formula; space group; method; mean atomic volume [Å^3/atom]; expt.
diamond-cubic Ge; Fd-3m; GGA-PBEsol; 22.8; volume = 22.64 Å³/atom (298 K, diffraction)